Calculated properties

[vdW-DF-cx] LaCuAuGe2 (I-4m2), neutral Au-on-La antisite, 25-atom cell: DOS near EF (about ±0.4 eV) = 0.323 states/eV per atom
[HSE06 hybrid DFT] NiIrGe2Si2 (R-3m, No. 166): DOS near EF (about ±0.4 eV) = 0.226 states/eV per atom
[r2SCAN meta-GGA] Ta3B4 (Immm, No. 71), calcium-on-tantalum substitution (7-fold site), 1 in 15: DOS near EF (about ±0.4 eV) = 0.215 states/eV per atom
[DFT (PBEsol)] ZnAuRh2Ba4 (P-6m2, No. 187), neutral zinc monovacancy, 32-atom cell: DOS near EF (about ±0.4 eV) = 0.765 states/eV per atom
[optPBE-vdW] GaIr2YCa (C2, No. 5): DOS near EF (about ±0.4 eV) = 0.508 states/eV per atom
[DFT-LDA] Heusler NbCo2Al (Fm-3m): DOS near EF (about ±0.4 eV) = 0.712 states/eV per atom, spin polarization near the Fermi level = -0.83 %, largest atomic spin magnetic moment = 0.858 Bohr magnetons, magnetocrystalline anisotropy energy (positive for an easy axis) = 0.000 meV/atom, E_MCA/V (easy axis positive) = 0.000 MJ/m³, element-resolved orbital moment for the most magnetic element = 0.036 Bohr magnetons; vs experiment: ordered moment = 0.67 μB (for Co)
[r2SCAN meta-GGA] SnPd7Ge2 (Fmmm, No. 69), platinum-on-palladium substitution (11-fold site), 1 in 21: DOS near EF (about ±0.4 eV) = 0.319 states/eV per atom
[r2SCAN meta-GGA] RuOsTi2Hf4 (P4/mmm, No. 123): DOS near EF (about ±0.4 eV) = 1.042 states/eV per atom, alloy formation enthalpy from the P4/mmm parent compounds Hf2TiRu and Hf2TiOs = -1.904 meV/atom
[optB88-vdW] tantalum disulfide (R-3m, No. 166): DOS near EF (about ±0.4 eV) = 0.480 states/eV per atom
[DFT-LDA] ordered Sr0.25Ca0.75Zn2 (P3m1, No. 156), neutral zinc monovacancy (site 2 of 4), 36-atom cell: DOS near EF (about ±0.4 eV) = 0.514 states/eV per atom
[HSE06 hybrid DFT] TaW2MoP4 (P3m1), S substituting for P (next to 3 Mo and 3 W), 1 in 16: DOS near EF (about ±0.4 eV) = 0.335 states/eV per atom
[MS0] AlW5Ta6 (C2/m, No. 12): DOS near EF (about ±0.4 eV) = 0.643 states/eV per atom
[r2SCAN meta-GGA] TiTa2NbC4 (R3m): DOS near EF (about ±0.4 eV) = 0.306 states/eV per atom
[r2SCAN meta-GGA] Rh3MnHf4 (P4/mmm, No. 123), cobalt-on-rhodium substitution (next to 8 Hf and 6 Rh), 1 in 12: DOS near EF (about ±0.4 eV) = 0.574 states/eV per atom, spin polarization near the Fermi level = 0.12 %, largest atomic spin magnetic moment = 1.629 Bohr magnetons
[HSE12s] Rh5W3 (Amm2, No. 38): DOS near EF (about ±0.4 eV) = 0.596 states/eV per atom
[r2SCAN meta-GGA] Sc7As2Te2 (Imm2, No. 44), neutral scandium monovacancy (5-fold site), 33-atom cell (remark: doubtful: the average over energy may be far from the value at the Fermi level itself, and can even change the other way): DOS near EF (about ±0.4 eV) = 0.869 states/eV per atom